How well do first-principles methods describe C14H16N2O8Zn (P-1)?

### Volume
| source | value | notes |
|---|---|---|
| r2SCAN+rVV10 | 8.55 Å³/atom | calculated |
| lab | 9.07 Å³/atom | 223 K, diffraction |